First-principles data

* Ga3Al2N4P in R3m: PBEsol formation energy -0.73 eV/atom
* cubic TlCaF₃: PBEsol (remark: doubtful: two programs disagree under PBEsol) formation energy -3.01 eV/atom
* orthorhombic MnRh₅Ga₆ in Immm: PET-OMat-S (machine-learned potential) formation energy -0.55 eV/atom
* Ba3GeS4 in P4/mmm: PBEsol formation energy -1.56 eV/atom
* tetragonal MnFe₂PdCo₂ in P4mm: r2SCAN formation energy -0.22 eV/atom
* rhombohedral NiFe₂TiO₆ in R3: optB88-vdW (remark: doubtful: it includes the strain energy of another functional's geometry) formation energy -2.01 eV/atom
* MgNbOsAl in F-43m: RPA@r2SCAN (remark: doubtful: it includes the strain energy of another functional's geometry) formation energy -0.32 eV/atom
* rhombohedral SnSiC₃ in R3m: SevenNet-0 (machine-learned potential) (remark: doubtful: it includes the strain energy of another functional's geometry) formation energy 1.01 eV/atom
* Fe4MnPd3 in P4/mmm: PET-OMat-S (machine-learned potential) formation energy -0.01 eV/atom
* orthorhombic AlB₃N₃P in Amm2: PBEsol formation energy -0.46 eV/atom
* monoclinic C₆ClI₂N₃O₆ in C2: N12 (remark: doubtful: it includes the strain energy of another functional's geometry) formation energy 0.05 eV/atom
* LiSeAsS in Cm: RPA@r2SCAN formation energy -0.72 eV/atom
* trigonal Ti₆C in P3̄1m: r2SCAN formation energy -0.28 eV/atom
* V2RhPt in P4/mmm: HSE06 formation energy -0.57 eV/atom
* triclinic Sc₂Mo₂BC₂ in P1: HSE06 formation energy -0.41 eV/atom
* monoclinic Co₂Pt₂CuRu₂ in Pm: r2SCAN formation energy 0.15 eV/atom
* tetragonal V₂Fe₃Al in P4/mmm: PET-OMat-S (machine-learned potential) formation energy -0.29 eV/atom
* hexagonal CoGe in P6₃/mmc, initial structure: wurtzite: PET-OMat-S (machine-learned potential) formation energy 0.24 eV/atom
* orthorhombic Gd₃Ni₃AlGa₂ in Amm2: r2SCAN (remark: doubtful: it includes the strain energy of another functional's geometry) formation energy -0.58 eV/atom
* tetragonal Sr₃Ga₂O₆ in I4/mmm: LAK (remark: doubtful: it includes the strain energy of another functional's geometry) formation energy -2.71 eV/atom
* trigonal Mg₃Pd₄In₂ in P3̄m1: LAK (remark: doubtful: it includes the strain energy of another functional's geometry) formation energy -0.54 eV/atom
* monoclinic Cu₂AgAsSeS₃ in Cm: PBEsol formation energy -0.17 eV/atom
* 1T-WSe₂: RPA@r2SCAN formation energy -0.34 eV/atom; vs measured: WSe2 (P63/mmc): formation enthalpy -185.3 kJ/mol (298 K)
* Tl2SnF2Cl4 in C2/m: TM (remark: doubtful: it includes the strain energy of another functional's geometry) formation energy -1.55 eV/atom
* B2NP in Pmn21: WC formation energy -0.39 eV/atom
* orthorhombic EuPd in Cmcm: optPBE-vdW (remark: doubtful: it includes the strain energy of another functional's geometry) formation energy -0.76 eV/atom
* PbCd4Se5 in I-4: PET-OMAD-S (machine-learned potential) formation energy -0.50 eV/atom
* MgZn3Te4 in P-43m: PET-MAD-S 1.6+D3(BJ) (machine-learned potential) formation energy -0.68 eV/atom
* Ru7IrNi2 in P3m1: r2SCAN formation energy 0.07 eV/atom
* cubic VNi₇ in Fm3̄m: vdW-DF-cx (remark: doubtful: it includes the strain energy of another functional's geometry) formation energy -0.09 eV/atom
* trigonal Bi₃TeS₂ in P3̄m1: LDA (remark: doubtful: it includes the strain energy of another functional's geometry) formation energy -0.36 eV/atom
* monoclinic CoSn₂Si₂ in C2/m: PBEsol formation energy -0.01 eV/atom